Calculated properties

Q: What does GGA-PBEsol give for Pb3ZrHf2O9 in Amm2, #38?
A: The enthalpy of formation is -2.61 eV atom⁻¹.

Task: estimate the PBE+D3(BJ) result for Ga substituting for Zn (site 2 of 2) in MgCdZn2Se4 in Pm (12.5% Ga).
Answer: calculated width of the largest electronic gap close to E_F 0.902 eV and calculated HOMO-LUMO gap 0.000 eV

Q: What does SevenNet-0 (machine-learned potential) give for Y3InP2N2 in P4/mmm?
A: The polycrystalline shear modulus in the Voigt-Reuss-Hill approximation is 52.06 GPa, the Young's modulus E in the Hill approximation is 134.4 GPa, the highest Γ-point phonon frequency of the simulation cell is 367.1 cm^-1, the ν_H is 0.291, the isotropic aggregate V_P is 5.888 km/s and the speed of sound (shear waves, polycrystal) is 3.197 km/s.

Q: What does PET-OMAD-S (machine-learned potential) give for YSc3Ga2N6 in Pmm2, #25?
A: The enthalpy of formation is -1.33 eV atom⁻¹.

Q: What does GGA-PBE give for tetragonal strontium titanium oxide?
A: The enthalpy of formation is -3.14 eV atom⁻¹.
Experimentally, SrTiO3 (cubic, Pm-3m) has a formation enthalpy of -1684 kJ/mol, or -3.491 eV/atom.

Q: What does GGA-PBEsol give for the (110) surface of Fe2Co3Ga in P4/mmm (4.0 Å film)?
A: The surface formation energy is 2.24 J/m2.

Task: estimate the rev-vdW-DF2 result for the (001) facet of ZrTi2N3 in Immm, #71 (9.3 Å film).
Answer: mean density of states in a window of roughly ±0.2 eV centred on E_F 0.371 states/eV per atom

Q: What does GGA-PBE give for the (100) facet of Au3Bi in Pmmn, #59 (4.6 Å film)?
A: The E_vac − E_F is 4.95 eV.

Q: What does r2SCAN+rVV10 give for a two-dimensional (2D) nanosheet of cadmium(II) chloride (CdCl2) in R-3m, #166 (3 layers)?
A: The energy of cleavage is 0.21 J/m2.

Q: What does LDA give for the (11-20) surface of InBP2 in R3m (5.4 Å film)?
A: The electron affinity is 4.33 eV.

Task: estimate the PET-MAD-S 1.6 (machine-learned potential) result for Ge3Si2C in Imm2, #44.
Answer: lowest zone-center optical phonon frequency (negative if imaginary) 116.4 cm^-1

Task: estimate the MEAM (force field) result for η-TiNi3 in P63/mmc.
Answer: volume per atom 12.0 Å³/atom
Experiment gives TiNi3 (P63/mmc) a volume of 11.67 Å³/atom (diffraction).